Calculated properties

Measurements on LuPO4 (I41/amd) find a volume of 11.45 Å³/atom (diffraction). r2SCAN meta-GGA predicts that zircon-type LuPO4 (I41/amd) has a V/N of 11.5 Å^3/atom.

PBEsol+DMFT at 600 K predicts that MnC₂O₄·2H₂O (C2/c) has a magnetic-ion contribution to the states at the poorer edge of the DMFT gap (0 if there is no gap or a wide band sets it) of 0.0 % and a mean long-time local moment on manganese in dynamical mean-field theory of 4.9 μ_B.

r2SCAN meta-GGA gives Lu2CuRuO6 (P21/c) a largest altermagnetic band splitting of 0.27 eV, a mean altermagnetic spin-splitting energy ⟨ΔE⟩ of 0.056 eV and an energy of the lowest non-altermagnetic order relative to the lowest altermagnetic order of 5.7 meV per magnetic atom.

r2SCAN meta-GGA gives LiEuYF₆ (P312) (remark: the magnetic order is undecided) a net magnetic moment μ of 0.78 Bohr magnetons per atom.

In the lab, SnF2 (C2/c) shows a formation enthalpy of -648.5 kJ/mol (298.15 K). HSE06+D3 gives gamma-SnF2 (P41212) an enthalpy of formation of -2.29 eV atom⁻¹.

PBEsol, harmonic predicts that Ta₂O₃I₄ (I4₁32) has a PBEsol frequency of the lowest zone-center optical mode (imaginary given as negative) of -23 cm^-1, a GGA-PBEsol frequency of the top Gamma-point phonon excluding the LO shift of 890 cm^-1, a lowest cell-doubling zone-boundary phonon frequency from PBEsol (imaginary frequencies given as negative) of -24 cm^-1, a PBEsol frequency of the most unstable phonon mode (negative, or 0 if no mode is unstable) of -24 cm^-1 and a maximum phonon frequency (PBEsol) of 935 cm^-1.

Experimentally, TiCl2 (P-3m1) has a density of 3.13 g/cm³ (298 K). r2SCAN+U+rVV10 gives CdI2-type TiCl2 (P-3m1) a mass density of 2.86 g cm⁻³.

HSEsol predicts that ordered CdI₀.₅Cl₁.₅ (P3̄m1) has an enthalpy of formation of -1.10 eV atom⁻¹.

Experimentally, ScSi (Cmcm) has a density of 3.363 g/cm³ (X-ray). r2SCAN meta-GGA predicts that CrB-type ScSi (Cmcm) has a mass density of 3.36 g cm⁻³, a formation energy with respect to competing phases of -78 meV per atom, a cohesive energy per atom of 5.21 eV atom⁻¹ and a density of states at the Fermi level of 0.49 per eV per atom.

r2SCAN meta-GGA predicts that Pa₂Au₂In (P4/mbm) has a net magnetic moment μ of 0.00 Bohr magnetons per atom.

r2SCAN+U gives Rb₂CrF₄ (I4/mmm) an enthalpy of formation of -2.88 eV atom⁻¹.

DFT (PBE) gives Ce2Ir7 (R-3m) a V/N of 18.0 Å^3/atom.

r2SCAN+U predicts that NiCr₂O₆ (P4₂/mnm) has a mass density of 5.10 g cm⁻³, a formation energy with respect to competing phases of 145 meV per atom and a density of states at the Fermi level of 0.32 per eV per atom.

In experiments on Mn2O3 (ζ, perovskite, P-1), the band gap is 0.45 eV (direct). r2SCAN+U gives Mn2O3 (Pbcn) a theoretical smallest valence-to-conduction band separation at the same k-point of 1.31 eV.

HSE06 hybrid DFT predicts that NaFeS₂ (I4̄2d) has a theoretical band gap of 2.50 eV.

r2SCAN+rVV10 gives Cs₂CaYBr₆ (P6̄m2) a net magnetic moment μ of 0.00 Bohr magnetons per atom.